Calculated properties

## GaAl4As2Sb3 in I-4m2, under biaxial strain of -1% in the (001) plane
HSE06 results
mean atomic volume: 26.4 Å3/atom

## SrLaAgZn in Pm, ordered, space group Pm, 75% unlike pairs
r²SCAN results
mean atomic volume: 29.5 Å3/atom

## Sr3Sc2O7 in I4/mmm
LAK results
mean atomic volume: 14.9 Å3/atom

## C6H8N3O5Re in P-1, P = 6 GPa
HSE06+D3(BJ) results
mean atomic volume: 8.3 Å3/atom
lab value: C6H8N3O5Re (P-1) at ambient pressure: volume 10.56 Å³/atom (292 K, diffraction)

## Ca2Co3Ag in R-3m
HSEsol results
remark: doubtful
mean atomic volume: 18.0 Å3/atom

## MnCo2Ni9 in P4/mmm
PBEsol results
mean atomic volume: 10.6 Å3/atom

## GeH3BrClF in Pnma
r2SCAN+rVV10 results
mean atomic volume: 19.0 Å3/atom

## In2B2NAs3 in Amm2, P = 3 GPa
HSEsol results
mean atomic volume: 16.4 Å3/atom

## CdH12TeO9 in R3, at 4.5 GPa
HSE06 results
mean atomic volume: 8.7 Å3/atom

## AuCu2S2 in I4/mmm
vdW-DF results
mean atomic volume: 18.9 Å3/atom

## Ru3Ag2Cu2 in I4mm
r²SCAN results
mean atomic volume: 14.1 Å3/atom

## Zr2Ta4Mo2Si3Ge in C2
PET-OMAD-S (machine-learned potential) results
mean atomic volume: 16.3 Å3/atom

## Ti5Co6Ni in Immm, P = 4.5 GPa
PBEsol results
mean atomic volume: 11.8 Å3/atom

## Zr3GeO8 in I-42m, +0.8% uniaxial strain along [001]
r²SCAN results
mean atomic volume: 11.1 Å3/atom
lab value: unstrained Zr3GeO8 (I-42m): volume 10.91 Å³/atom (diffraction)

## VCo2Al in P4/mmm
PBEsol results
mean atomic volume: 11.5 Å3/atom

## Ta2PdNi3Al2 in P3m1
PBEsol results
mean atomic volume: 13.9 Å3/atom